First-principles data

## ZrGeTe(100) slab (space group P4/nmm, no. 129), 11.6 Å film
DFT (PBEsol) results
theoretical electronic band gap: 0.00 eV
experiment: bulk ZrGeTe (tetragonal ZrSiS-type (PbFCl-type), P4/nmm): band gap 0 eV (metallic, no gap)

## quartz (silicon(IV) oxide) (space group P3_221, no. 154), (0001) surface, 7.3 Å film
HSE06@PBE results
theoretical electronic band gap: 5.54 eV
experiment: bulk SiO2 (quartz, P3121): band gap 9.0 eV (approximate)

## BaSrF2ClI (space group Pm, no. 6)
PBE+D3(BJ) results
theoretical electronic band gap: 4.75 eV

## LaThW2B8 (space group Amm2)
DFT (r2SCAN) results
theoretical electronic band gap: 0.00 eV